First-principles data

Compound  Symmetry  System  Method  Volume [Å³ per atom]  measured
KCdCO3F  P-6m2  -  r2SCAN+D4  13.9  volume 14.44 Å³/atom (293 K, diffraction)
Li3Hg2In3Se8  P-4  -  DFT-PBEsol  26.5  -
ε-FeSi  P213  -  MACE-MPA-0 (machine-learned potential)  10.7  -
As  R-3m  -  r2SCAN+D3(BJ)  29.0  As (Cmce): volume 22.13 Å³/atom (diffraction)
WGaP  C2  (001) biaxial strain, ε = +3%  MACE-MPA-0 (machine-learned potential)  14.8  -
Sc3RuCoAl3Ga  P-6  -  DFT-PBEsol  16.3  -
PdCoNiAuIn6  Pm  (001) biaxial strain, ε = +3%  DFT-PBEsol  19.6  -
La2DyAg  I4/mmm  -  DFT-r2SCAN  31.1  -
Co3FeNi2  P3m1  -  MACE-MPA-0 (machine-learned potential)  11.2  -
Ca6MoWO12  R-3  +2% [11-20] uniaxial strain  DFT-PBEsol  13.8  -
Cr2Se3 (chromium sesquiselenide)  P-31c  (0001) biaxial strain, ε = +2%  DFT-PBEsol  19.7  unstrained Cr2Se3 (R-3): volume 19.49 Å³/atom (diffraction)
hexagonal Al4SiC4  -  -  DFT-PBEsol  11.2  volume 11.20 Å³/atom (298 K, diffraction)